{"formula": "RhO2", "case": "2D sheet", "xc": "DFT-PBEsol", "computed band gap [eV]": 0.0}
{"formula": "PbMg2N2", "sg": "No. 164", "xc": "DFT-HSE06", "remark": "doubtful: the step to a band edge, which was taken from another method's bands, may not hold here", "computed band gap [eV]": 0.4}
{"formula": "Mg2GeSiO6", "sg": "No. 146", "case": "(0001) biaxial strain, ε = +2%", "xc": "HSE06@PBE", "computed band gap [eV]": 6.0}
{"formula": "GeSSe", "case": "2D sheet, +2% equibiaxial in-plane strain", "xc": "HSE06+D3(BJ)", "computed band gap [eV]": 0.9}
{"formula": "rock-salt CsCl", "sg": "No. 225", "xc": "GW (G₀W₀@PBE)", "computed band gap [eV]": 7.6, "experimental value": "CsCl (CsCl type, Pm-3m): band gap = 8.3 eV (mostly low-temperature values)"}
{"formula": "Ba2ZrSnO6", "sg": "No. 225", "case": "lattice fixed to that of Sr2ZrSnO6", "xc": "HSE06@PBE", "computed band gap [eV]": 6.6, "experimental value": "unstrained BaZr0.5Sn0.5O3 (alloy, Pm-3m): band gap = 4.2 eV (UV-vis diffuse reflectance at room temperature)"}
{"formula": "BaCaSn2O6", "sg": "No. 123", "xc": "DFT (LDA)", "computed band gap [eV]": 1.1}
{"formula": "antiperovskite Sr3NP", "sg": "No. 221", "xc": "GW (G₀W₀@PBE)", "computed band gap [eV]": 1.1}
{"formula": "Ru11Ni", "sg": "No. 187", "xc": "DFT-PBEsol", "computed band gap [eV]": 0.0}
{"formula": "α-PbO2-type TiO2", "case": "+0.5% axial strain in the [001] direction", "xc": "DFT-PBEsol", "computed band gap [eV]": 2.6, "experimental value": "TiO2 (Pbcn): optical gap = 3.18 eV (nanostructure, roughly, taken as an indirect gap, at an unstated temperature, by EELS and diffuse reflectance, on a nanocrystalline powder)"}
{"formula": "LaTaO4", "sg": "No. 13", "xc": "HSE06@PBE", "computed band gap [eV]": 5.9}
{"formula": "Ta2Nb2SSe7", "case": "2D sheet", "xc": "DFT (LDA)", "computed band gap [eV]": 0.0}